Calculations on a 2D sheet of AgBiPCl (strained +2% along both in-plane axes) with rSCAN yield an elastic strain energy of 3.701 meV atom⁻¹ and a mean normal membrane stress (tension positive) of 1.004 N/m.

With r²SCAN, we obtain for trigonal barium magnesium niobate (Ba3MgNb2O9) [P-3m1] (at p = 7.5 GPa) a volume of 13.1 Å³/atom. In experiments on Ba3MgNb2O9 (P-3m1) at ambient pressure, the volume is 13.65 Å³/atom (diffraction).

With GFN1-xTB (tight binding), we obtain for trigonal NbWS3Se [P3m1] (ε_biax = +1.5% in the (0001) plane) (remark: doubtful: it relaxed to a cell whose proportions differ from the given one's by over 8%) a near-Fermi-level density of states (DOS, window half-width ≈ 0.2 eV) of 0.794 states/eV per atom, an elastic strain energy of 4.431 meV atom⁻¹ and a mean in-plane stress (negative in compression) of 2.602 GPa.

With BLYP, we obtain for monoclinic InGaScAlO6 [Cm] (ε_biax = +2.4% in the (001) plane) a hole conductivity effective mass (directional harmonic mean) of 2.857 m0, an elastic strain energy of 11.99 meV atom⁻¹ and a mean in-plane stress (negative in compression) of 6.101 GPa.

Calculations on hcp rhenium [P63/mmc] (ε_biax = +2% in the (11-20) plane) with PET-OMat-S (machine-learned potential) (remark: without LO-TO splitting) yield an ω_max(Γ) of 108 cm⁻¹.

With PBEsol, we obtain for GaAl2As3 [P3m1] an a-axis lattice constant of 4.015 Å, a lattice parameter c of 19.65 Å, a crystallographic density D_x of 4.219 g/cm³ and a ⟨d_NN⟩ of 2.456 Å.

With PET-MAD-S 1.6 (machine-learned potential), we obtain for rhombohedral Zr3Si3N8 [R-3m] an elastic stiffness c44 of 110.7 GPa, a Poisson's ratio (Hill) of 0.293, a longitudinal wave velocity of the polycrystalline aggregate of 8.954 km s⁻¹, a polycrystalline transverse sound velocity of 4.845 km s⁻¹ and a Debye temperature Θ_D from the average sound velocity of 722.6 K.

With PET-OMat-S (machine-learned potential), we obtain for trigonal HfZrNbN3 [P-3m1] (remark: without LO-TO splitting) an ω_max(Γ) of 525 cm⁻¹.

Calculations on tetragonal Sr2CaCr2O6 [I4/mmm] with PBE+U yield a maximum local spin moment of 2.890 μB.

With r²SCAN, we obtain for tetragonal WSiC2 [I-42d] ((001) plane strained biaxially by +2%, remaining dimensions unchanged) a near-Fermi-level density of states (DOS, window half-width ≈ 0.2 eV) of 0.668 states/eV per atom.

With rVV10, we obtain for Zr2Si4C5 [R-3m] a near-Fermi-level density of states (DOS, window half-width ≈ 0.4 eV) of 0.214 states/eV per atom.

With r2SCAN+rVV10, we obtain for cubic TaCoW2 [F-43m] (remark: not the ground state) a net spin moment of 0.45 μ_B/atom.

With HSEsol, we obtain for HfSnPtSe6 [P3m1] (+2% uniaxial strain along [1-100]) (remark: doubtful: the step to a band edge, which was taken from another method's bands, may not hold here) a calculated band-gap energy of 0.17 eV.

Calculations on monoclinic yttrium niobate (YNbO4) [P21/c] with r²SCAN yield a hole conductivity effective mass (directional harmonic mean) of 3.637 m0.

Calculations on B2 CoGa [Pm-3m] with WC yield a volume of 11.7 Å³/atom. Measurements on it find a volume of 11.92 Å³/atom (diffraction).

With PBEsol, we obtain for ilmenite-type magnesium titanate (remark: doubtful) a hole conductivity effective mass (directional harmonic mean) of 2.225 m0.

With TPSS, we obtain for monoclinic WMoP2As2 [Cm] (uniaxially strained by +1% along [001]) a calculated band-gap energy of 0.00 eV.

Calculations on triclinic Ge6STe5 [P1] (ε_biax = +0.5% in the (001) plane) with PW91 yield a hole conductivity effective mass (directional harmonic mean) of 0.168 m0.

Calculations on CsCl-type potassium bromide with GW (G₀W₀@PBEsol) yield a calculated band-gap energy of 6.45 eV. In experiments on KBr (phase not stated), the band gap is 7.4 eV (single crystal, direct).

With PBEsol, we obtain for trigonal In4P3As [P3m1] (remark: doubtful: the gap is so narrow that the bands may be inverted) a hole conductivity effective mass (directional harmonic mean) of 0.081 m0.

Calculations on trigonal Rb4Au6S5 [P31m] with PW91 yield a calculated band-gap energy of 2.43 eV.

With r²SCAN, we obtain for Ti4GeSi7 [C2] a near-Fermi-level density of states (DOS, window half-width ≈ 0.4 eV) of 0.324 states/eV per atom.

Calculations on monoclinic AuCu7O4 [P2/m] with WC yield a hole conductivity effective mass (directional harmonic mean) of 0.323 m0.

With PBE, we obtain for rhombohedral MoMn [R-3m] (remark: not the ground state) a formation enthalpy of 0.34 eV atom⁻¹.